## Ga3Al3AsP5 (space group Cm, #8)
r²SCAN results
remark: doubtful: it includes the strain energy of another functional's geometry
GaAlAs2–GaAlP2 mixing energy (P1 endmembers as reference): 3.358 meV atom⁻¹

## In2GaAs3 (space group P3m1, #156), neutral As_Ga, 24-atom supercell, referenced to the pure elements
LDA results
remark: doubtful: it includes the strain energy of another functional's geometry
formation energy: 1.5 eV

## MoTe2, sheet
HSE06 results
E_vac − E_VBM: 5.2 eV

## Mo2CoS4(100) slab (space group C2/m, #12), t_film = 11.3 Å
RPBE results
workfunction: 3.2 eV

## WSiC2 (space group R3m, #160)
PBEsol results
bulk modulus B: 234 GPa

## 3R-molybdenum(IV) sulfide (space group R3m, #160), 2D sheet, 1-layer
rSCAN results
E_vac − E_VBM: 6.2 eV
expt.: MoS2 (2H monolayer, P63/mmc): ionisation energy 6.02 eV (monolayer, UPS)

## GaAlPSb (space group R3m), O substituting for P, 1 in 7
LDA results
remark: doubtful: it includes the strain energy of another functional's geometry
substitution energy E_sub: -1.3 eV

## Sn (space group P63/mmc)
PBEsol results
a-axis lattice constant: 4.618 angstrom
lattice constant c: 15.09 angstrom
theoretical density: 5.657 g cm⁻³
⟨dNN⟩: 2.824 angstrom
shortest distance between non-H atoms: 2.822 angstrom
expt.: Sn (white tin, I41/amd): density 7.3 g/cm³ (293 K)